Compound & Space group & Case & Method & Volume [Å^3/atom] & lab value \\
\hline
rhombohedral ordered Hf0.2Ti0.8N & No. 166 & (0001)-plane biaxial strain: +1% & PET-OMAD-S (machine-learned potential) & 9.8 & - \\
trigonal ordered CdS0.5Se0.5 & No. 156 & - & DFT (PBEsol) & 26.3 & - \\
rutile TiO2 & No. 136 & - & DFT (PBEsol) & 10.3 & volume 10.39 Å³/atom (diffraction) \\
monoclinic Ti2Sn3S10 & No. 12 & - & PET-MAD-S 1.6+D3(BJ) (machine-learned potential) & 21.6 & - \\
InGa3Al2N6 & Cm & -3% biaxial strain in the (010) plane & DFT (PBEsol) & 11.2 & - \\
cubic FeAl & No. 221 & (001)-plane biaxial strain: +0.8% & DFT (PBE) & 12.0 & unstrained FeAl (Pm-3m): volume 12.32 Å³/atom (diffraction) \\
C15 TaV2 & Fd-3m & +1.5% uniaxial strain along [001] & PET-MAD-S 1.6 (machine-learned potential) & 15.0 & unstrained TaV2 (Fd-3m): volume 15.29 Å³/atom (diffraction) \\
cubic Rb2AuGaCl6 & No. 225 & - & PET-MAD-S 1.6 (machine-learned potential) & 26.3 & - \\
tetragonal KSnO3 & No. 99 & - & DFT (r2SCAN) & 16.5 & - \\
orthorhombic Au2O3 & No. 43 & - & SevenNet-0 (machine-learned potential) & 14.2 & volume 12.95 Å³/atom (diffraction) \\
GeSiO4 & Cc & +2% biaxial strain in the (100) plane & DFT (PBEsol) & 15.6 & - \\
monoclinic LaNbO4 & No. 14 & - & SevenNet-0 (machine-learned potential) & 14.6 & LaNbO4 (C2/c): volume 13.95 Å³/atom (diffraction) \\